high-temperature V3O5, 5 GPa; r2SCAN meta-GGA; computed bandgap 0.00 eV; vs expt.: V3O5 (monoclinic, low-temperature, P2/c) at ambient pressure: optical gap = 0.62 eV (below the 430 K transition, optical data)
YBiO3 (P-3m1); DD-r²SCANH; computed bandgap 3.60 eV; vs expt.: YBiO3 (defective fluorite-type cubic, Fm-3m): smallest direct gap = 3.6 eV (film, spectroscopic ellipsometry and optical transmission)
CsRbVF2Br4 (I-4m2); HSE06 hybrid DFT; computed bandgap 2.58 eV
Fe4PtPd (F-43m), +2% uniaxial strain along [001]; DFT-LDA; computed bandgap 0.00 eV
Mo4Co3Ir (Pmm2); DFT (PBEsol); computed bandgap 0.00 eV
GeSi13 (Cm), 1.5 GPa; HSE06@PBE; computed bandgap 1.09 eV
Bi4As2Se3 (P-3m1), [1-100] axis strained uniaxially by +1.5%; r²SCAN+D3(BJ); computed bandgap 0.46 eV
rock-salt KBr (Fm-3m), +3% strain along the [111] axis, no transverse cell relaxation; HSE06 hybrid DFT; computed bandgap 5.44 eV; vs expt.: unstrained KBr (Fm-3m): band gap = 7.5 eV